DFT results

## gamma-Nb4N3 in I4/mmm
r2SCAN+rVV10 results
volume: 12 Å³/atom

## Cs2NiAs2 in Ibam
r2SCAN meta-GGA results
volume: 35 Å³/atom

## B1 potassium chloride
r2SCAN+rVV10 results
volume: 30 Å³/atom
observed: volume 31.08 Å³/atom (298 K, diffraction)

## Mn2PdPt in P4/mmm
DFT (PBE) results
volume: 15 Å³/atom

## wulfenite (PbMoO4) in I41/a
DFT (PBE) results
volume: 16 Å³/atom
observed: volume 14.90 Å³/atom (diffraction)

## NaTaO2 in P63/mmc
r2SCAN meta-GGA results
volume: 11 Å³/atom

## Ca2Y2Sb2O in I4/mmm
r2SCAN+rVV10 results
volume: 24 Å³/atom

## SrGdMoO4 in Cmc21
r2SCAN+U results
volume: 14 Å³/atom

## V3Re3RuSi in R-3m, spin-unpolarized
r2SCAN meta-GGA results
volume: 13 Å³/atom

## fluorite-type magnesium fluoride
r2SCAN0 results
volume: 10 Å³/atom
observed: MgF2 (P42/mnm): volume 10.87 Å³/atom (diffraction)

## MnGeTeO6 in P42nm
r2SCAN meta-GGA results
volume: 11 Å³/atom

## (C4H6ON3)(HSO4) in Cc
r2SCAN+D4 results
volume: 9 Å³/atom
observed: volume 9.59 Å³/atom (120 K, diffraction)